[r2SCAN] Ru2Al3 (I4/mmm), +1.5% uniaxial strain along [100]: energy relative to the unstrained cell = 2.662 meV/atom, uniaxial stress, positive in tension = 4.244 GPa
[PET-OMat-S (machine-learned potential)] SrMg2Zn2 (I4/mmm) (remark: without LO-TO splitting): highest zone-center phonon = 237 cm⁻¹
[PBEsol] Y5N (R-3m): elastic constant C33 = 115.0 GPa, elastic constant C44 = 15.44 GPa, Poisson's ratio (Hill average) = 0.286, longitudinal speed of sound in a polycrystal = 4.328 km/s, transverse speed of sound in a polycrystal = 2.368 km/s, elastic Debye temperature = 266.8 K
[r2SCAN] Ni5ZnAl2 (Cmmm): volume = 11.3 Å³ per atom
[HSE06] In4AlP4As (R3m), -2% biaxial strain in the (11-20) plane: calculated smallest direct gap = 1.436 eV, energy relative to the unstrained cell = 9.073 meV/atom, mean in-plane stress, positive in tension = -2.918 GPa
[PBEsol] tin disulfide, ultrathin sheet, +2% biaxial strain in its plane: calculated band gap = 1.57 eV
[MACE-MPA-0 (machine-learned potential)] Hf2Zr2RuRh3 (P1): formation energy = -0.76 eV per atom
[SevenNet-l3i5 (machine-learned potential)] ScBiSe3 (P2_1/m): shear modulus (Hill average) = 13.45 GPa, Young's modulus (Hill average) = 35.19 GPa, Poisson's ratio (Hill average) = 0.308, longitudinal speed of sound in a polycrystal = 2.938 km/s, transverse speed of sound in a polycrystal = 1.549 km/s, elastic Debye temperature = 167.7 K
[SOGGA] Sc4AuCu2Ga (R-3m): density of states within about 0.2 eV of the Fermi level = 0.762 states/eV per atom
[mBJ] Lu2Pt2O7 (Fd-3m), -1.2% biaxial strain in the (111) plane: hole mass (harmonic mean over directions) = 1.785 m_e
[r2SCAN] Li2NbVTe4 (P-6m2): lowest optical phonon at the zone centre (negative if imaginary) = 35.82 cm⁻¹
[PBEsol] tantalum carbide (Cmcm): formation energy = -0.28 eV per atom; vs measured: TaC (Fm-3m): formation enthalpy -34.3 kcal/mol, or -0.744 eV/atom (298 K)
[PBEsol] Mg2GaBiO6 (R3): lattice constant a = 5.228 Å, lattice constant c = 13.96 Å, density = 6.383 g/cm³, mean distance to the nearest neighbour = 2.006 Å
[r2SCAN] TiNbSb (I4/mmm): formation energy = -0.47 eV per atom
[WC] AgCuS (Cmcm): calculated smallest direct gap = 0.251 eV; vs measured: AgCuS (room-temperature orthorhombic (beta), Cmc21): band gap 0.9 eV (optical diffuse reflectance)
[PBEsol] B6PN3Sb2 (P3m1): calculated band gap = 0.00 eV